DFT results

LiBF4 (space group I41/amd) was studied in DFT-PBE, where its formation enthalpy equals -2.91 eV atom⁻¹. Experiment gives LiBF4 (P3121) a formation enthalpy of -1839 kJ/mol (298 K, reaction calorimetry).